PET-MAD-S 1.6 (machine-learned potential) gives Au$_3$Cu$_5$ (space group Cmmm) a cell volume per atom of 13.9 Å³/atom. hybrid DFT (HSE06) predicts that SrCaZnAs$_2$ (space group Cmc2$_1$) (+1.6% biaxial strain in the (100) plane) has a cell volume per atom of 25.9 Å³/atom. When SrTiP2O8 (C2/c) is measured, the volume is 12.90 Å³/atom (293 K, diffraction). hybrid DFT (HSE06) predicts that SrTiP2O8 (space group P-3, no. 147) has a cell volume per atom of 12.9 Å³/atom. DFT-LDA predicts that BeZnSe$_2$ (space group P$\bar{4}$m2) has a cell volume per atom of 19.0 Å³/atom.